Computed values

ordered Mg0.5Zn0.5Se (Pmn21) by GGA-PBEsol => incompressibility 28 GPa
SrCa2Zn3 (P4/mmm) by PET-OMAD-S (machine-learned potential) => incompressibility 34 GPa
RaAlInTe4 (I222), +2.4% strain along the [100] axis, no transverse cell relaxation by r2SCAN+rVV10 => ΔE vs. the undeformed cell 3.834 meV atom⁻¹, uniaxial tensile stress (negative in compression) 1.333 GPa
chalcopyrite ZnSnAs2 (I-42d) by HSE => calculated E_gap 0.7 eV; vs measured: band gap = 0.75 eV